GeIn3SbSe7 [P3m1] was studied in rSCAN (remark: doubtful: it includes the strain energy of another functional's geometry), where its formation enthalpy equals -0.48 eV per atom.
Ti2HfCN2 [C2/m] was studied in BLYP (remark: doubtful: it includes the strain energy of another functional's geometry), where its formation enthalpy equals -1.43 eV per atom.
Within DFT-PBE, orthorhombic Ca$_{2}$TiSnO$_{6}$ [Amm2, no. 38] is found to have a formation enthalpy of -2.60 eV per atom.
Within SevenNet-l3i5+D3(BJ) (machine-learned potential), orthorhombic MgSnO$_{2}$ [Pmm2, no. 25] is found to have a formation enthalpy of -1.81 eV per atom.
Within DFT (LDA), rhombohedral ZrSi$_{6}$C$_{4}$Ge$_{3}$ [R3m, no. 160] is found to have a formation enthalpy of 0.07 eV per atom.
Within AM05, rhombohedral SrAg$_{2}$ZrSn$_{2}$ [R3m, no. 160] is found to have a formation enthalpy of -0.30 eV per atom.
Within DFT (LDA), monoclinic InAl$_{3}$O$_{6}$ [Cm, no. 8] (remark: doubtful: it includes the strain energy of another functional's geometry) is found to have a formation enthalpy of -2.92 eV per atom.
Within DFT-PBE, monoclinic IrPd$_{3}$Si$_{4}$ [Pm, no. 6] is found to have a formation enthalpy of -0.59 eV per atom.
monoclinic ZnSe$_{2}$O$_{5}$ [C2/c, no. 15] was studied in SevenNet-l3i5 (machine-learned potential), where its formation enthalpy equals -0.92 eV per atom. As measured, ZnSe2O5 (Pbcn) has a formation enthalpy of -888.3 kJ/mol, or -1.151 eV/atom (298 K, approximate, derived from dissolution enthalpy, acid solution calorimetry).
monoclinic Zr$_{4}$PtZn [C2/m, no. 12] was studied in SevenNet-0 (machine-learned potential), where its formation enthalpy equals -0.45 eV per atom.
orthorhombic TaRu$_{3}$C$_{4}$ [Cmmm, no. 65] was studied in DFT-PBEsol (remark: doubtful: it includes the strain energy of another functional's geometry), where its formation enthalpy equals 0.50 eV per atom.
Within r2SCAN+D3(BJ)-ATM, LaPt2Si2 [I4/mmm] (remark: doubtful: it includes the strain energy of another functional's geometry) is found to have a formation enthalpy of -1.10 eV per atom.
orthorhombic Bi$_{2}$WO$_{6}$ [Aea2, no. 41] was studied in DFT-PBEsol, where its formation enthalpy equals -1.79 eV per atom. Experiment gives Bi2WO6 (Pca21) a formation enthalpy of -1441 kJ/mol (oxide-melt solution calorimetry).
orthorhombic IrNiSi$_{2}$ [Pmm2, no. 25] was studied in DFT-PBE, where its formation enthalpy equals -0.50 eV per atom.
A 2D form of Hf$_{2}$Zr$_{2}$S$_{3}$Se$_{5}$ was studied in MACE-MPA-0 (machine-learned potential), where its formation enthalpy equals -1.43 eV per atom.
Within DFT-PBEsol, rhombohedral Sr$_{2}$BN$_{2}$Cl [R$\bar{3}$m, no. 166] is found to have a formation enthalpy of -1.54 eV per atom.
monoclinic Na$_{2}$LiSb$_{3}$S$_{6}$ [P2/m, no. 10] was studied in DFT-PBE, where its formation enthalpy equals -0.59 eV per atom.
FeCoNi2 [F-43m] was studied in DFT-PBEsol, where its formation enthalpy equals 0.04 eV per atom.
Within PET-MAD-S 1.6 (machine-learned potential), tetragonal GeSc$_{2}$Te$_{4}$ [I$\bar{4}$m2, no. 119] is found to have a formation enthalpy of -0.95 eV per atom.
hexagonal InAlS$_{3}$ [P6$_{3}$/mmc, no. 194] was studied in DFT-PBE, where its formation enthalpy equals -0.71 eV per atom.
trigonal Li$_{3}$Ag$_{3}$F$_{5}$Br [P3m1, no. 156] was studied in DFT (LDA), where its formation enthalpy equals -2.00 eV per atom.
trigonal GeMg$_{2}$Se$_{3}$ [P$\bar{3}$m1, no. 164] was studied in RPBE, where its formation enthalpy equals -0.91 eV per atom.
Within DFT-PBE, wurtzite CdSe [P63mc] is found to have a formation enthalpy of -0.62 eV per atom. In the lab, it shows a formation enthalpy of -136 kJ/mol (hexagonal).
Within PET-OMat-S (machine-learned potential), Co4HfTiSi4 [Cmmm] is found to have a formation enthalpy of -0.68 eV per atom.